According to HSE12, hexagonal aluminum diboride (AlB₂) in P6/mmm (-1% strain applied along the [1-100] axis) has a calculated bandgap of 0.0 eV.

According to HISS+SOC, fluorite-type AuIn₂ (+3% isotropic strain within the (110) plane) has a density of electronic states g(E) within roughly 0.2 eV on either side of the Fermi level of 0.295 states/eV per atom, an avg. Fermi velocity vF of 12.79 10⁵ m/s, a strain energy of 9.195 meV per atom and a mean in-plane stress (negative in compression) of 2.487 GPa.

At the HSE level, monoclinic K₂TeBr₄I₂ in C2/m (-3% isotropic strain within the (010) plane) shows a calculated bandgap of 2.4 eV.

At the HSE level, carbon dioxide-I shows a calculated bandgap of 8.7 eV.

At the GGA-PBEsol level, tetragonal Ti₂MnPt₂CuIn₂ in P-4m2 shows a net magnetization of 0.2 μB per atom.

At the HSE06+D3 level, triclinic C₄H₈N₂O₂Se in P-1 shows a calculated lowest direct bandgap of 3.519 eV and a mh* (harmonic average over directions) of 3.959 m_0.

According to r²SCAN+D3(BJ)-ATM, triclinic Y₂Ag₂MgGa₂ in P1 (P1 ordering) (remark: doubtful: it includes the strain energy of another functional's geometry) has an enthalpy of formation of -0.4 eV per atom.

According to r²SCAN, BaZrO3 in I4/mcm (+2.25% shear strain between [110] and [001]) has a calculated lowest direct bandgap of 3.666 eV. Experimentally, unstrained BaZrO3 (cubic perovskite, Pm-3m) has a smallest direct gap of 4.86 eV (UV-visible transmittance).

According to DD-r²SCANH, triclinic Na₂Ba₂UO₂S₄ in P-1 (uniaxial [001] strain of +3.6%, laterally clamped) has a calculated bandgap of 3.3 eV.

According to PBEsol+DMFT, cubic trichromium silicide (Cr₃Si) in Fm-3m has a largest paramagnetic-state d-shell local moment at long times of 0.633 μB, a largest instantaneous d-electron local moment of 2.112 μB and a mass enhancement m*/m of 1.630.

At the SevenNet-0+D3(BJ) (machine-learned potential) level, monoclinic ordered Hf₀.₇₅Zr₀.₂₅O₂ in Cc shows an enthalpy of formation of -3.5 eV per atom.

According to GGA-PBEsol, Y2O2Te in I4/mmm (+1% biaxial strain in the (110) plane) has a V/N of 19 A^3/atom.

According to rVV10, MnCoAl2 in P4/mmm has a net magnetization of 0.4 μB per atom.

At the LDA level, tetragonal ordered Cd₀.₈Hg₀.₂Se₀.₂Te₀.₈ in I4mm (at the lattice parameters of Pb₄HgSeTe₄) (remark: doubtful: a control may not isolate what it is meant to, or may not be quite as described) shows a density of electronic states g(E) within roughly 0.2 eV on either side of the Fermi level of 0.567 states/eV per atom.

At the SevenNet-0 (machine-learned potential) level, orthorhombic Pd₄NiCoSn₂ in Pmmm shows an enthalpy of formation of -0.3 eV per atom.

According to r²SCAN, tetragonal sodium lanthanum titanate (NaLaTi₂O₆) in P4/mmm (uniaxial [110] strain of +1.6%, laterally clamped) has an avg. NN distance rNN of 2.092 Å, a min. La–1NN distance of 2.671 Å and a maximum distance from La to its first-shell neighbors of 2.778 Å.